First-principles data

Task: estimate the r²SCAN result for orthorhombic ScBO₃ (scandium borate) (Cmcm, #63).
Answer: volume 9.5 Å³/atom
As measured, ScBO3 (R-3c) has a volume of 9.93 Å³/atom (diffraction).

Q: What does r²SCAN give for trigonal CaY₆Si₂S₁₄ (P3, #143)?
A: The volume is 21.2 Å³/atom.

Q: What does HSE give for tetragonal LiSr₂Nb₃O₁₀ (I4̄m2, #119)?
A: The volume is 13.4 Å³/atom.

Q: What does r²SCAN+rVV10 give for rhombohedral Ba₂PBr (R3̄m, #166)?
A: The volume is 36.8 Å³/atom.